{"formula": "Cl9 Cs3 Ge2", "sg": "#156", "xc": "r2SCAN+rVV10", "formation energy [eV per atom]": -1.70}
{"formula": "Ni1 O8 Tc2", "sg": "#15", "xc": "HSE06", "calculated band gap [eV]": 4.07}
{"formula": "CrVTe2I", "sg": "Pnma", "xc": "r2SCAN+rVV10", "volume [Å³ per atom]": 26.4}
{"formula": "BaErFe4O7", "sg": "C2", "xc": "r2SCAN+U", "formation energy [eV per atom]": -2.25}
{"formula": "La2 N2 Ta1", "sg": "#129", "xc": "r2SCAN", "shear modulus [GPa]": 49, "Young's modulus [GPa]": 131}
{"formula": "B1 C1 Mn2 O6", "sg": "#2", "xc": "r2SCAN", "largest atomic moment [μB]": 4.04, "magnetisation [T]": 0.00, "lead of parallel spins over the best other order [meV per magnetic atom]": -8.9}
{"formula": "Hf1 In1 Se3", "sg": "#164", "xc": "r2SCAN+rVV10", "formation energy [eV per atom]": -1.17}
{"formula": "Ba1 Fe3 In1 O7", "sg": "#149", "xc": "r2SCAN", "calculated least direct gap [eV]": 1.96}
{"formula": "Ac3SnS3", "sg": "R32", "xc": "HSE06", "calculated least direct gap [eV]": 0.83}
{"formula": "ThOS (thorium oxysulfide)", "sg": "#129", "experimental value": "band gap = 2.22 eV (single crystal, single-crystal optical absorption)", "xc": "HSE06", "calculated least direct gap [eV]": 2.02}
{"formula": "LiBaBr3", "sg": "Cmcm", "xc": "HSE06", "calculated band gap [eV]": 5.17}
{"formula": "clogauite (PbBi4Te4S3)", "xc": "HSE06", "calculated band gap [eV]": 0.69}